First-principles data

ordered ScIn<sub>0.5</sub>Ga<sub>0.5</sub>S<sub>3</sub> (R3) by SevenNet-l3i5 (machine-learned potential) -> elastic tensor component C<sub>44</sub> 18.98 GPa, polycrystalline Poisson's ratio ν (Hill average) 0.354, polycrystalline P-wave velocity 5.279 km/s, polycrystalline transverse sound velocity 2.512 km/s, elastic Debye temperature θ<sub>D</sub> 304.1 K
AlSc<sub>2</sub>YN<sub>4</sub> (P4/mmm) by LDA (remark: doubtful) -> elastic tensor component C<sub>44</sub> 152.3 GPa, polycrystalline Poisson's ratio ν (Hill average) 0.207, polycrystalline P-wave velocity 9.143 km/s, polycrystalline transverse sound velocity 5.554 km/s, elastic Debye temperature θ<sub>D</sub> 815.4 K
WCo2Cu (P3m1) by EAM (force field) -> elastic tensor component C<sub>44</sub> 34.27 GPa, polycrystalline Poisson's ratio ν (Hill average) 0.412, polycrystalline P-wave velocity 3.687 km/s, polycrystalline transverse sound velocity 1.426 km/s, elastic Debye temperature θ<sub>D</sub> 203.7 K
In<sub>2</sub>Hf<sub>4</sub>CN (P-3m1) by PET-OMat-S (machine-learned potential) -> elastic tensor component C<sub>44</sub> 79.92 GPa
ordered Cd<sub>0.6</sub>Hg<sub>0.4</sub>S<sub>0.6</sub>Se<sub>0.4</sub> (R3m) by Stillinger-Weber (force field) -> elastic tensor component C<sub>44</sub> 26.85 GPa, polycrystalline Poisson's ratio ν (Hill average) 0.282, polycrystalline P-wave velocity 3.958 km/s, polycrystalline transverse sound velocity 2.181 km/s, elastic Debye temperature θ<sub>D</sub> 244.0 K
AlCuNiCo (I-4m2) by SevenNet-l3i5 (machine-learned potential) -> elastic tensor component C<sub>44</sub> 98.72 GPa, polycrystalline Poisson's ratio ν (Hill average) 0.354, polycrystalline P-wave velocity 6.128 km/s, polycrystalline transverse sound velocity 2.917 km/s, elastic Debye temperature θ<sub>D</sub> 431.9 K
FePt4Ni3 (P4mm) by PET-OMat-S (machine-learned potential) -> elastic tensor component C<sub>44</sub> 105.8 GPa, polycrystalline Poisson's ratio ν (Hill average) 0.276, polycrystalline P-wave velocity 4.140 km/s, polycrystalline transverse sound velocity 2.304 km/s, elastic Debye temperature θ<sub>D</sub> 322.2 K
WZrB<sub>4</sub> (P-6m2) by PET-OMat-S (machine-learned potential) -> elastic tensor component C<sub>44</sub> 187.6 GPa
In2AlAs3 (P3m1), on the lattice of In2GaAs3 by GGA-PBE -> elastic tensor component C<sub>44</sub> 25.38 GPa, polycrystalline Poisson's ratio ν (Hill average) 0.266, polycrystalline P-wave velocity 4.312 km/s, polycrystalline transverse sound velocity 2.435 km/s, elastic Debye temperature θ<sub>D</sub> 266.5 K
WC-type tantalum arsenide by PET-OMat-S (machine-learned potential) -> elastic tensor component C<sub>44</sub> 174.0 GPa, polycrystalline Poisson's ratio ν (Hill average) 0.250, polycrystalline P-wave velocity 5.009 km/s, polycrystalline transverse sound velocity 2.891 km/s, elastic Debye temperature θ<sub>D</sub> 367.2 K
Co3IrSi4 (R3) by MACE-MPA-0 (machine-learned potential) -> elastic tensor component C<sub>44</sub> 116.6 GPa, polycrystalline Poisson's ratio ν (Hill average) 0.301, polycrystalline P-wave velocity 6.823 km/s, polycrystalline transverse sound velocity 3.639 km/s, elastic Debye temperature θ<sub>D</sub> 536.8 K
Pd<sub>3</sub>Ru<sub>2</sub>Si<sub>10</sub> (I4/mmm) by PET-OMat-S (machine-learned potential) -> elastic tensor component C<sub>44</sub> 11.33 GPa, polycrystalline Poisson's ratio ν (Hill average) 0.459, polycrystalline P-wave velocity 5.247 km/s, polycrystalline transverse sound velocity 1.439 km/s, elastic Debye temperature θ<sub>D</sub> 194.8 K
Pt2NI (P-4m2) by MACE-MPA-0 (machine-learned potential) -> elastic tensor component C<sub>44</sub> 13.33 GPa, polycrystalline Poisson's ratio ν (Hill average) 0.384, polycrystalline P-wave velocity 2.878 km/s, polycrystalline transverse sound velocity 1.247 km/s, elastic Debye temperature θ<sub>D</sub> 156.4 K
Zr<sub>2</sub>CsP<sub>2</sub> (I4/mmm) by PET-OMat-S (machine-learned potential) -> elastic tensor component C<sub>44</sub> 6.58 GPa, polycrystalline Poisson's ratio ν (Hill average) 0.341, polycrystalline P-wave velocity 3.316 km/s, polycrystalline transverse sound velocity 1.627 km/s, elastic Debye temperature θ<sub>D</sub> 172.8 K
WSSe (P-3m1) by PET-MAD-S 1.6+D3(BJ) (machine-learned potential) -> elastic tensor component C<sub>44</sub> 8.08 GPa, polycrystalline Poisson's ratio ν (Hill average) 0.250
TaGdP<sub>2</sub>Cl<sub>2</sub> (R-3m) by PET-OMat-S (machine-learned potential) -> elastic tensor component C<sub>44</sub> 24.80 GPa
rock-salt tin antimonide (Fm-3m) by GGA-PBEsol -> elastic tensor component C<sub>44</sub> 13.33 GPa
CdHgSe2 (P-4m2) by PBE+D3(BJ) -> elastic tensor component C<sub>44</sub> 19.65 GPa, polycrystalline Poisson's ratio ν (Hill average) 0.380, polycrystalline P-wave velocity 3.157 km/s, polycrystalline transverse sound velocity 1.389 km/s, elastic Debye temperature θ<sub>D</sub> 151.3 K
TiZr<sub>2</sub>N<sub>3</sub> (P-3m1) by MACE-MPA-0 (machine-learned potential) -> elastic tensor component C<sub>44</sub> 144.0 GPa, polycrystalline Poisson's ratio ν (Hill average) 0.283, polycrystalline P-wave velocity 8.056 km/s, polycrystalline transverse sound velocity 4.435 km/s, elastic Debye temperature θ<sub>D</sub> 654.6 K
HgZn2SeTe2 (P3m1) by Stillinger-Weber (force field) -> elastic tensor component C<sub>44</sub> 20.86 GPa, polycrystalline Poisson's ratio ν (Hill average) 0.338, polycrystalline P-wave velocity 3.534 km/s, polycrystalline transverse sound velocity 1.749 km/s, elastic Debye temperature θ<sub>D</sub> 192.7 K
ordered Nb<sub>0.5</sub>Ta<sub>0.5</sub>B (P4/mmm), lattice fixed to that of NbTaC<sub>2</sub> by PET-MAD-S 1.6 (machine-learned potential) -> elastic tensor component C<sub>44</sub> 137.5 GPa, polycrystalline Poisson's ratio ν (Hill average) 0.225, polycrystalline P-wave velocity 6.909 km/s, polycrystalline transverse sound velocity 4.114 km/s, elastic Debye temperature θ<sub>D</sub> 606.0 K
face-centered cubic platinum by r²SCAN -> elastic tensor component C<sub>44</sub> 62.77 GPa, polycrystalline Poisson's ratio ν (Hill average) 0.406, polycrystalline P-wave velocity 4.055 km/s, polycrystalline transverse sound velocity 1.612 km/s, elastic Debye temperature θ<sub>D</sub> 218.9 K; vs observed: C44 76.5 GPa (single crystal, 300 K), Poisson's ratio 0.39 (fcc, 293 K), longitudinal speed of sound 4.08 km/s (polycrystal), transverse speed of sound 1.7 km/s, Debye temperature 225 K (average value)
Zn<sub>3</sub>SeTe<sub>2</sub> (P3m1) by Stillinger-Weber (force field) -> elastic tensor component C<sub>44</sub> 25.23 GPa
VZrN<sub>2</sub> (P-3m1) by SevenNet-l3i5 (machine-learned potential) -> elastic tensor component C<sub>44</sub> 88.81 GPa, polycrystalline Poisson's ratio ν (Hill average) 0.351, polycrystalline P-wave velocity 8.190 km/s, polycrystalline transverse sound velocity 3.919 km/s, elastic Debye temperature θ<sub>D</sub> 593.2 K
Sc2YGa2N5 (R3m) by PET-OMat-S (machine-learned potential) -> elastic tensor component C<sub>44</sub> 60.00 GPa, polycrystalline Poisson's ratio ν (Hill average) 0.346, polycrystalline P-wave velocity 6.841 km/s, polycrystalline transverse sound velocity 3.318 km/s, elastic Debye temperature θ<sub>D</sub> 492.5 K
tetragonal zirconia by GGA-PBE -> elastic tensor component C<sub>44</sub> 11.98 GPa, polycrystalline Poisson's ratio ν (Hill average) 0.361; vs observed: Poisson's ratio 0.31 (298 K, partially stabilised with 3 mol% Y2O3)
cadmium sulfide (CdS) (P6<sub>3</sub>mc), lattice fixed to that of CdSe by MACE-MPA-0+D3(BJ) (machine-learned potential) -> elastic tensor component C<sub>44</sub> 14.51 GPa, polycrystalline Poisson's ratio ν (Hill average) 0.255, polycrystalline P-wave velocity 3.470 km/s, polycrystalline transverse sound velocity 1.990 km/s, elastic Debye temperature θ<sub>D</sub> 214.3 K; vs observed: unstrained CdS (P63mc): longitudinal speed of sound 4.5 km/s (single crystal, 300 K, piezoelectrically active mode); unstrained CdS (hexagonal, P63mc): C44 14.7 GPa (single crystal, 293 K, ultrasonic), Poisson's ratio 0.38 (293 K, polycrystal average from single-crystal data), Debye temperature 215 K; unstrained CdS (wurtzite, P63mc): transverse speed of sound 1.84 km/s
antiperovskite GaFe<sub>3</sub>C by GGA-PBEsol -> elastic tensor component C<sub>44</sub> 73.33 GPa, largest on-site spin moment 1.090 μ_B, polycrystalline Poisson's ratio ν (Hill average) 0.313, polycrystalline P-wave velocity 7.003 km/s, polycrystalline transverse sound velocity 3.655 km/s, elastic Debye temperature θ<sub>D</sub> 559.8 K
Hg2Be5S6Te (R3m) by PET-OMat-S (machine-learned potential) -> elastic tensor component C<sub>44</sub> 28.26 GPa, polycrystalline Poisson's ratio ν (Hill average) 0.289, polycrystalline P-wave velocity 4.764 km/s, polycrystalline transverse sound velocity 2.596 km/s, elastic Debye temperature θ<sub>D</sub> 324.4 K
TiSi4C5 (R3m) by SevenNet-l3i5+D3(BJ) (machine-learned potential) -> elastic tensor component C<sub>44</sub> 16.33 GPa, polycrystalline Poisson's ratio ν (Hill average) 0.357
MoNbN<sub>2</sub> (P-6m2) by PET-OMat-S (machine-learned potential) -> elastic tensor component C<sub>44</sub> 241.7 GPa, polycrystalline Poisson's ratio ν (Hill average) 0.248, polycrystalline P-wave velocity 8.203 km/s, polycrystalline transverse sound velocity 4.749 km/s, elastic Debye temperature θ<sub>D</sub> 714.8 K
Ti3Nb2N5 (R-3m) by PET-MAD-S 1.6 (machine-learned potential) -> elastic tensor component C<sub>44</sub> 178.6 GPa